DFT results

With r2SCAN+D3(BJ), we obtain for a sheet of PdSe6I2 (space group P-1) (3 layers) a computed smallest direct gap of 0.932 eV.
Calculations on the (11-20) surface of HgAsP (space group R3m) (8.7 Å film) with HSE06 yield a computed smallest direct gap of 0.513 eV.
With revTPSS, we obtain for Pb4SSe2Te (space group R3m) a computed smallest direct gap of 0.529 eV.
With HISS+SOC, we obtain for orthorhombic Ag₂CdGeSe₂Te₂(110) surface (space group Fmm2, #42) (6.1 Å slab) a computed smallest direct gap of 1.965 eV.
Calculations on a 2D sheet of monoclinic Ge₃As₂P (space group C2/m, #12) (2-layer) with PBEsol+D3(BJ) yield a computed smallest direct gap of 1.114 eV.
Calculations on orthorhombic bismuth indate (BiInO₃) (space group Pnma, #62) with HSE06 yield a computed smallest direct gap of 3.785 eV.
With HISS+SOC, we obtain for trigonal ordered CsYS₁.₅Te₀.₅(112̄0) surface (space group P3m1, #156) (8.3 Å slab) a computed smallest direct gap of 3.023 eV.
With HISS, we obtain for the (11-20) surface of MgZn2O3 (space group P-3m1) (4.5 Å film) a computed smallest direct gap of 2.082 eV. Measurements on MgZn2O3 (alloy, P63mc) find a band gap of 3.99 eV (film, optical transmission).
Calculations on a 2D sheet of monoclinic InGa₂TeSe₂ (space group Cm, #8) (2-layer) with HSE06+D3(BJ) yield a computed smallest direct gap of 1.817 eV.
With r2SCAN, we obtain for the (100) surface of alpha-V2O5 (space group Pmmn) (3.5 Å film) a computed smallest direct gap of 2.933 eV. When bulk V2O5 (Pmmn) is measured, the smallest direct gap is 2.3 eV (powder, diffuse reflectance).
With LDA, we obtain for the (010) surface of orthorhombic sodium peroxide (NaO) (space group Immm, #71) (14.5 Å slab) a computed smallest direct gap of 1.420 eV.
Calculations on scheelite LuNbO4 (space group I41/a) with r2SCAN yield a computed smallest direct gap of 4.299 eV.